First-principles data

the (10-14) As4O6S6 surface (space group R-3m, No. 166) was studied in r2SCAN+rVV10, where its surface energy γ equals 0.1 J/m2. BaO8Re2 (space group P31m, No. 157) was studied in DFT-r2SCAN, where its formation energy equals -2.2 eV per atom. When AlCTi2 (P63/mmc) is measured, the resistivity is 22.6 μΩ cm (298 K, electrical conductivity). 211 MAX phase AlCTi2 was studied in DFT-PBEsol, where its resistivity ρ at 300 K equals 11 μΩ cm. Re3Ni (space group Pm-3m) was studied in DFT-PBEsol, where its modulus of rigidity equals 170 GPa and its E equals 440 GPa. Within DFT-r2SCAN, AlGaO2 (space group R-3m, No. 166) is found to have a mean atomic volume of 10 Å^3/atom. MgPtBe4 (space group F-43m) was studied in DFT-HSE06, where its calculated band gap Eg equals 0.6 eV. In the lab, BeO (P63mc) shows a volume of 6.90 Å³/atom (diffraction). In the lab, BeO (wurtzite, P63mc) shows a formation enthalpy of -609.6 kJ/mol (298 K). BeO (space group Pnma, No. 62) (compare: structure) was studied in DFT-PBEsol, where its volume calculated with the PBEsol functional equals 7.09 Å^3/atom and its PBEsol formation energy equals -2.762 eV per atom. Within DFT-r2SCAN, CaGa3NaP4 (space group Pmm2, No. 25) is found to have a formation energy of -0.6 eV per atom. MnCu7 (space group I4/mmm) was studied in DFT-r2SCAN, where its formation energy equals 0.0 eV per atom. Within r2SCAN+rVV10, Gd2FeIrB4 (space group P21/m) is found to have a bulk modulus B0 of 172 GPa. GeO4Sn (space group Cmmm, No. 65) was studied in DFT-r2SCAN, where its volumetric mass density equals 6.62 g/cm³, its formation energy ΔEcp relative to the most competing phases equals 51 meV per atom and its crystal binding energy relative to isolated atoms equals 4.88 eV per atom. In the lab, B2O3 (amorphous) shows an optical gap of 7.2 eV. Within HSE06+D3, B2O3 (space group P2_12_12_1, No. 19) is found to have a calculated band gap Eg of 6.9 eV.